{"formula": "Ge3La4", "sg": "#220", "xc": "r2SCAN meta-GGA", "remark": "without LO-TO splitting", "maximum zone-center phonon frequency (no LO-TO splitting) [cm⁻¹]": 159}
{"formula": "K2PtCl4", "sg": "P4/mmm", "xc": "r2SCAN+rVV10", "remark": "without LO-TO splitting", "maximum zone-center phonon frequency (no LO-TO splitting) [cm⁻¹]": 330, "expt.": "highest zone-centre phonon 333 cm⁻¹ (powder, Raman)"}
{"formula": "Al2VO5", "sg": "Cmcm", "xc": "r2SCAN+U", "remark": "without LO-TO splitting", "maximum zone-center phonon frequency (no LO-TO splitting) [cm⁻¹]": 912}
{"formula": "F12ThZr2", "sg": "#12", "xc": "r2SCAN meta-GGA", "remark": "without LO-TO splitting", "maximum zone-center phonon frequency (no LO-TO splitting) [cm⁻¹]": 624}
{"formula": "K3GdBr6", "sg": "C2", "xc": "r2SCAN+rVV10", "remark": "without LO-TO splitting", "maximum zone-center phonon frequency (no LO-TO splitting) [cm⁻¹]": 164}
{"formula": "O2V", "sg": "#12", "xc": "r2SCAN+U", "remark": "without LO-TO splitting", "maximum zone-center phonon frequency (no LO-TO splitting) [cm⁻¹]": 714, "expt.": "O2V (low-temperature phase, P21/c): highest zone-centre phonon 710 cm⁻¹ (infrared-active, E perpendicular to a_m, infrared spectroscopy)"}
{"formula": "HSbSr2", "sg": "#129", "xc": "r2SCAN+rVV10", "remark": "without LO-TO splitting", "maximum zone-center phonon frequency (no LO-TO splitting) [cm⁻¹]": 948}
{"formula": "cubic perovskite BaO3Pa", "xc": "r2SCAN meta-GGA", "remark": "has imaginary modes; without LO-TO splitting", "maximum zone-center phonon frequency (no LO-TO splitting) [cm⁻¹]": 469}
{"formula": "MgHgO2", "sg": "R-3m", "xc": "r2SCAN meta-GGA", "remark": "without LO-TO splitting", "maximum zone-center phonon frequency (no LO-TO splitting) [cm⁻¹]": 682}
{"formula": "Al4MgNiO8", "sg": "#160", "xc": "r2SCAN+U", "remark": "without LO-TO splitting", "maximum zone-center phonon frequency (no LO-TO splitting) [cm⁻¹]": 778}
{"formula": "La5O12V2", "sg": "#5", "xc": "PBEsol+U", "remark": "without LO-TO splitting", "maximum zone-center phonon frequency (no LO-TO splitting) [cm⁻¹]": 738}
{"formula": "MoO4Rb2", "sg": "#12", "xc": "r2SCAN meta-GGA", "remark": "without LO-TO splitting", "maximum zone-center phonon frequency (no LO-TO splitting) [cm⁻¹]": 906}
{"formula": "Bi2BrO4Pr", "sg": "#123", "xc": "r2SCAN meta-GGA", "remark": "without LO-TO splitting", "maximum zone-center phonon frequency (no LO-TO splitting) [cm⁻¹]": 519}
{"formula": "B4BaBi2O10", "sg": "#14", "xc": "r2SCAN meta-GGA", "remark": "without LO-TO splitting", "maximum zone-center phonon frequency (no LO-TO splitting) [cm⁻¹]": 1364}
{"formula": "RbClO4", "sg": "Pnma", "xc": "r2SCAN meta-GGA", "remark": "without LO-TO splitting", "maximum zone-center phonon frequency (no LO-TO splitting) [cm⁻¹]": 1186}
{"formula": "BGaH3KO10P2", "sg": "#15", "xc": "r2SCAN meta-GGA", "remark": "has imaginary modes; without LO-TO splitting", "maximum zone-center phonon frequency (no LO-TO splitting) [cm⁻¹]": 3625}
{"formula": "Ag3SbTe3", "sg": "#148", "xc": "r2SCAN+rVV10", "remark": "without LO-TO splitting", "maximum zone-center phonon frequency (no LO-TO splitting) [cm⁻¹]": 142}
{"formula": "BaRhTeO6", "sg": "P312", "xc": "r2SCAN meta-GGA", "remark": "without LO-TO splitting", "maximum zone-center phonon frequency (no LO-TO splitting) [cm⁻¹]": 667}
{"formula": "Ca2MnO6Ta", "sg": "#2", "xc": "r2SCAN+U", "remark": "has imaginary modes; without LO-TO splitting", "maximum zone-center phonon frequency (no LO-TO splitting) [cm⁻¹]": 836}
{"formula": "CrGeO6V", "sg": "#102", "xc": "r2SCAN+U", "remark": "without LO-TO splitting", "maximum zone-center phonon frequency (no LO-TO splitting) [cm⁻¹]": 822}
{"formula": "I2O2Pb3", "sg": "#62", "xc": "r2SCAN+rVV10", "remark": "without LO-TO splitting", "maximum zone-center phonon frequency (no LO-TO splitting) [cm⁻¹]": 471}
{"formula": "Ba3Mn2O8", "sg": "#166", "xc": "PBEsol+U", "remark": "without LO-TO splitting", "maximum zone-center phonon frequency (no LO-TO splitting) [cm⁻¹]": 821}
{"formula": "MoNiO6Ti", "sg": "#102", "xc": "r2SCAN+U", "remark": "has imaginary modes; without LO-TO splitting", "maximum zone-center phonon frequency (no LO-TO splitting) [cm⁻¹]": 856}
{"formula": "AlMnO5P", "sg": "#14", "xc": "r2SCAN+U", "remark": "without LO-TO splitting", "maximum zone-center phonon frequency (no LO-TO splitting) [cm⁻¹]": 1181}